Simulation summary

We ran r²SCAN+rVV10 on a (110)-oriented Sb(N3)3 surface (space group P-1) and found that its surface energy is 0.22 J/m².

We ran GGA-PBEsol on Zr4PdCd (space group P4/mmm) and found that its volume is 20.6 Å³ per atom.

When HoFeCo (space group Imma) is calculated with r²SCAN (remark: 4f moments left out), the largest atomic moment is 2.66 μB, the magnetisation is 0.78 T, the size of the spin polarisation at Fermi level is 39 % and the lead of parallel spins over the best other order is 109 meV per magnetic atom.

We ran r²SCAN+rVV10 on K3TaTe4 (space group Pnma) and found that its density is 4.35 g/cm³, its energy above competing phases is -64 meV/atom and its cohesive energy is 3.58 eV/atom.

We ran r²SCAN+rVV10 on Ga2SiS (space group I-42d) and found that its density is 3.89 g/cm³, its energy above competing phases is 55 meV/atom and its cohesive energy is 3.81 eV/atom.

When a (203)-oriented Ga8TaNb7O32 surface (space group Cm) is calculated with r²SCAN, the surface energy is 0.81 J/m².

When Li2MgZrO4 (space group I-4m2) is calculated with an optimally tuned hybrid (PBE-based), the tuned share of exact exchange at short range is 29.5 % and the spread of the Wannier function that it's tuned on is 1.01 Å².

When Sr2Au3Cd5 (space group Cmc21) is calculated with r²SCAN, the density is 9.11 g/cm³, the energy above competing phases is 30 meV/atom, the cohesive energy is 2.40 eV/atom and the states at Fermi level is 0.46 per eV per atom.

When BiIn3Se2 (space group I4/mmm) is calculated with RPBE (remark: on (110)), the double layer's capacitance in RPBE is 15.1 μF/cm² and the potential of zero charge in RPBE is -0.67 V.

When CaBe2N2 (space group P-3m1) is calculated with r²SCAN, the shear modulus is 147 GPa and the Young's modulus is 340 GPa.

We ran r²SCAN on Ga2Si2O7 (space group P21/c) and found that its bulk modulus is 130 GPa.

When HgZn7Ge8Te8O48 (space group P312) is calculated with r²SCANh, the calculated band gap with spin-orbit coupling is 3.24 eV, the density is 6.42 g/cm³ and the energy above competing phases is 15 meV/atom.

We ran r²SCAN on monoclinic Gd2O3 (space group C2/m) and found that its shear modulus is 62 GPa and its Young's modulus is 162 GPa. When it is measured, the shear modulus is 58 GPa (monoclinic, polycrystal, 293 K, zero porosity, read from graph) and the Young's modulus is 157 GPa (powder, sonic resonance).

When ZnMoO2 (space group R-3m) is calculated with r²SCAN+U, the formation energy is -1.37 eV per atom.

We ran HSE on Pb2MgO5 (space group Cmcm) and found that its calculated least direct gap is 1.76 eV and its calculated band gap with spin-orbit coupling is 1.46 eV.

We ran r²SCAN+rVV10 on Tb3GaTe2 (space group C2/m) and found that its bulk modulus is 62 GPa.

When C vacancy in Li4C3 (space group C2/m) is calculated with the study of a defect in DD-RSH-CAM (with r²SCAN's lattice and size correction), the distance of the C vacancy's deepest level from a band edge, by DD-RSH-CAM is 0.88 eV.

We ran HSE06 with spin-orbit coupling on ScIn2S4 (space group Imma) and found that its calculated band gap is 0.00 eV.

We ran HSE on Ag3AuGa20S32 (space group I-42m) and found that its volume is 22.1 Å³ per atom.

We ran r²SCAN on a (20-21)-oriented Sc3CuAl3Ge2 surface (space group P-62m) and found that its surface energy is 1.36 J/m².

When Rh3S8 (space group R-3) is calculated with r²SCAN, the shear modulus is 64 GPa and the Young's modulus is 161 GPa.

We ran r²SCAN on a (111)-oriented Zr3SnO8 surface (space group P-43m) (remark: with the H2O split) and found that its adsorption energy of H2O on a metal or metalloid ion is -1.94 eV.

When β-Mn3Al9Si is calculated with r²SCAN, the net magnetic moment is 0.41 μB per atom.

When a (001)-oriented Pd5TlSe surface (space group P4/mmm) is calculated with RPA, on RPBE's structures, the adsorption energy of OH in the RPA is 0.73 eV, the adsorption energy of O in the RPA is 1.86 eV and the adsorption energy of O less that of OH in the RPA is 1.12 eV.